DFT results

Compound, Symmetry, System, Method, Remark, Result, lab value
zinc-blende indium mononitride, -, "(001)-plane biaxial strain: +2.4%, cell clamped out of plane", DFT-r2SCAN, -, average nearest-neighbour interatomic distance 2.202 Å; minimum distance from N to its nearest neighbors 2.202 Å; maximum first-shell bond length around nitrogen 2.202 Å, -
ordered RbNa0.5Li0.5S, P-4m2, -, rMGGAC, -, direction-averaged hole mass m_h (harmonic mean) 1.380 mₑ, -
ordered Cd0.75Zn0.25Se, I-42m, -, DFT-PBEsol, without LO-TO splitting, ω_max(Γ) 206 cm^-1, -
VW3CN, Imm2, "(010)-plane biaxial strain: +3%, cell clamped out of plane", DFT-PBEsol, without LO-TO splitting, ω_max(Γ) 697 cm^-1, -
Si3C, P3m1, -, SOGGA, -, average volume per atom 14.2 Å^3/atom, -
M'-type yttrium orthotantalate, -, -0.5% biaxial strain parallel to (010), DFT-HSE06, -, theoretical energy band gap 5.71 eV, "unstrained YTaO4 (P2/c): band gap = 5.1 eV (powder, absorption edge and luminescence excitation)"
D022 niobium trialuminide, I4/mmm, -1% [100] uniaxial strain, revTPSS, -, average volume per atom 15.6 Å^3/atom, -
ordered ZnS0.8Te0.2, R3m, -, DFT-PBEsol, -, E_f -0.69 eV atom⁻¹, -
RuCu2, P-3m1, -, DFT-r2SCAN, -, "density of states N(E) averaged over approximately E_F ± 0.2 eV 0.781 states/eV per atom; average electron speed at the Fermi level 4.531 10⁵ m/s; orientationally averaged unscreened plasma frequency 6.864 eV; Drude plasma frequency for light polarized in the basal plane 7.446 eV; bare c-axis plasma frequency ω_p,c 5.519 eV; mean ρ_0 × λ over crystal directions 6.340 10⁻¹⁶ Ω m²", -
CaFeO4 (calcium ferrate(VI)), I-4, using the CaRuO4 cell parameters, SevenNet-0 (machine-learned potential), without LO-TO splitting, ω_max(Γ) 608 cm^-1, -
InZn3AgS5, P1, 1 GPa, PET-OMat-S (machine-learned potential), -, average volume per atom 21.7 Å^3/atom, -
NbAg3S2TeSe, Cm, -1% biaxial strain parallel to (001), DFT-r2SCAN, without LO-TO splitting, ω_max(Γ) 392 cm^-1, -